Simulation summary

Task: estimate the DFT (PBEsol) result for lithium chloride (F4̄3m).
Answer: longitudinal sound speed in the polycrystalline material 4.563 km s⁻¹, aggregate shear-wave velocity VS 2.142 km s⁻¹ and θD from elastic constants 263.9 K
Experimentally, LiCl (Fm-3m) has a Debye temperature of 422 K. Experimentally, LiCl (rock salt, Fm-3m) has a longitudinal speed of sound of 5.273 km/s (295 K, Hill average of single-crystal constants, ultrasonic pulse) and a transverse speed of sound of 3.108 km/s (300 K, Hill average of measured single-crystal constants, ultrasonic pulse).

Task: estimate the vdW-DF-cx result for ReMoO₆ (P4/nmm) (-4.5% biaxial strain in the (001) plane).
Answer: average DOS within approximately ±0.4 eV of the Fermi level 0.177 states/eV per atom

Task: estimate the DFT (PBE) result for MgZnHf2O6 (R3).
Answer: me* 0.43 mₑ

Q: What does DFT (PBEsol) give for an isolated sheet of indium monosulfide?
A: The E_vac − E_VBM is 6.4 eV.

Task: estimate the PBE+U result for Tl₂MnO₂F (C2/m).
Answer: formation energy from the elements -1.5 eV atom⁻¹

Q: What does DFT-LDA give for spinel magnesium scandium sulfide (started as Fd-3m)?
A: The calculated band gap is 1.3 eV.
In experiments on it, the band gap is 3.0 eV (powder, 300 K, optical).

Q: What does DFT (PBE) give for Bh CoPt (on the lattice of CoAg)?
A: The calculated band gap is 0.0 eV.
As measured, unstrained CoPt (P4/mmm) has a band gap of 0 eV (metallic, no gap).

Q: What does DFT (PBEsol) give for Bi₂FeAlO₆ (R3̄) (+1% biaxial strain in the (0001) plane) (remark: doubtful)?
A: The hole effective mass (harmonic mean over directions) is 2.827 mₑ.

Q: What does MACE-MPA-0 (machine-learned potential) give for SiSn (C2/c) (+0.5% biaxial strain in the (001) plane)?
A: The minimum optical phonon frequency ω_min at the Γ point (imaginary modes negative) is 60.98 cm^-1.

Task: estimate the DFT (PBE) result for SnSiO₄ (P6̄m2).
Answer: me* 0.53 mₑ

Task: estimate the PBE+U result for Eu3Mo2O9 (R-3c).
Answer: total magnetic moment per atom 1.5 Bohr magnetons per atom

Q: What does r2SCAN+rVV10 give for MgAl₂HfO₆ (R32)?
A: The formation energy from the elements is -3.3 eV atom⁻¹.

Task: estimate the RPBE+SOC result for Li₂AgPb (F4̄3m).
Answer: average DOS within approximately ±0.2 eV of the Fermi level 0.295 states/eV per atom and ⟨vF⟩ 8.405 10⁵ m/s

Q: What does RPBE give for GaBNSb (Pmm2) (at 6 GPa)?
A: The average DOS within approximately ±0.2 eV of the Fermi level is 0.246 states/eV per atom.

Task: estimate the r2SCAN meta-GGA result for SnSi4C5 (I-4) (remark: without LO-TO splitting).
Answer: highest-frequency Γ mode without LO–TO splitting 828 cm^-1

Q: What does r2SCAN+D3(BJ) give for Ga₂AlPAs₂ (I4̄m2) (-2.4% biaxial strain in the (100) plane)?
A: The volume per atom is 21 Å³ per atom.

Task: estimate the DFT (PBE) result for Pb₂BiTaO₆ (Fm3̄m).
Answer: volume per atom 16 Å³ per atom

Task: estimate the PW91 result for ZrWN (P3m1) (on the lattice of ZrWC).
Answer: average DOS within approximately ±0.2 eV of the Fermi level 0.410 states/eV per atom and ⟨vF⟩ 5.538 10⁵ m/s

Q: What does r2SCAN meta-GGA give for MgPbSSe (P3m1)?
A: The hole effective mass (harmonic mean over directions) is 0.606 mₑ.

Task: estimate the DFT-LDA result for WTi3O8 (C2/m).
Answer: calculated band gap 0.0 eV

Task: estimate the PBE+D3(BJ) result for trigonal selenium (P3₁21) (remark: doubtful: it relaxed to a cell whose proportions differ from the given one's by over 8%).
Answer: volume per atom 24 Å³ per atom
As measured, it has a volume of 27.10 Å³/atom (diffraction).

Task: estimate the DFT (PBE) result for gallium phosphide (P6₃mc) (on the lattice of GaAs).
Answer: me* 0.05 mₑ
In experiments on GaP (F-43m), the electron mass is 0.25 m_e (n-type, cyclotron mass, B along [100], pulsed-field cyclotron resonance).

Task: estimate the DFT (PBE) result for Hg2Ga (P-62m) (on the lattice of Ag2Ga).
Answer: average nearest-neighbor distance ⟨dNN⟩ 2.789 angstrom and first-shell ⟨d⟩ at the Hg site 2.941 angstrom

Task: estimate the PET-OMat-S (machine-learned potential) result for lanthanum hexaboride (Pm3̄m) (+4.5% shear strain between [110] and [001]).
Answer: minimum optical phonon frequency ω_min at the Γ point (imaginary modes negative) 150.3 cm^-1